Calculated properties

Tersoff (force field) gives B3 ZnO (+2% (001) biaxial strain) an average volume per atom of 11.9 A^3/atom. As measured, unstrained ZnO (P63mc) has a volume of 11.80 Å³/atom (diffraction).